MgRh2Cu (P4/mmm) by DFT (r2SCAN) -> rhodium 4d density of states at the Fermi energy per eV per rhodium atom 1.02, copper 3d density of states at the Fermi energy per eV per copper atom 0.35
HfFeGe (P4/nmm) by DFT (r2SCAN) -> magnetic moment on the hafnium atom -0.05 μB, magnetic moment on the iron atom 2.74 μB
T-yttrium tantalate (I4₁/a, tetragonal) by DFT (r2SCAN) (remark: elastically unstable) -> mass density 7.49 g/cm^3; vs expt.: YTaO4 (phase not stated): density 7.5 g/cm³ (Nb-activated phosphor)
FeRu6P4 (P-6m2) by DFT (r2SCAN) -> calculated band gap 0.00 eV
BaYb2O4 (Pnma) by DFT (r2SCAN) -> energy above hull (E_hull) 0.0 meV per atom, crystal binding energy relative to isolated atoms 5.79 eV/atom, mass density 8.67 g/cm^3, SOC-corrected formation energy -3.329 eV/atom
antimony sulfide (R-3m, rhombohedral) by r2SCAN+rVV10 -> V/N 24.4 Å³/atom; vs expt.: Sb2S3 (Pnma): volume 24.37 Å³/atom (diffraction)
K2LaPuO4 (P2/m) by hybrid DFT (HSE06) -> calculated smallest direct gap 2.64 eV
thallium thorium chloride (TlThCl₅) (Immm, orthorhombic) by r2SCAN+rVV10 -> E_form -2.08 eV/atom
Rb₂Ni(H₂P₂O₇)₂·2H₂O (P-1, triclinic) by r2SCAN+U -> saturation magnetization 0.064 T
Ra2NiNpO6 (Fm-3m) by r2SCAN+U -> nickel 3d occupation number per atom 8.2, occupied Ni 3d band center relative to the valence band maximum -2.83 eV, neptunium 6d occupation number per atom 1.8, occupied Np 6d band center relative to the valence band maximum -3.33 eV, neptunium 5f occupation number per atom 3.6, occupied Np 5f band center relative to the valence band maximum -1.52 eV
yttrium borate (Pnma, orthorhombic) by DFT (r2SCAN) -> VB1–VB2 splitting 0.26 eV
lanthanum yttrium scandium antimonide (La₂YScSb₄) (P2/m, monoclinic) by r2SCAN+rVV10 -> incompressibility 62 GPa